Computed values

Calculations on Ge3Si3N8 [Pm] (+0.75% biaxial strain in the (100) plane) with PET-OMat-S (machine-learned potential) yield an average volume per atom of 11.7 Å³ per atom. Calculations on cubic Laves phase YIr₂ (-1.5% biaxial strain parallel to (001)) with PBEsol yield an average volume per atom of 17.3 Å³ per atom. Experimentally, unstrained YIr2 (Fd-3m) has a volume of 17.58 Å³/atom (diffraction). Calculations on ordered W₀.₂₅Mo₀.₇₅Te₂ [Imm2] with LDA yield an average volume per atom of 24.5 Å³ per atom. With WC, we obtain for TiPtSi₂ [P2₁/m] (+2.25% biaxial strain parallel to (001)) an average volume per atom of 15.9 Å³ per atom.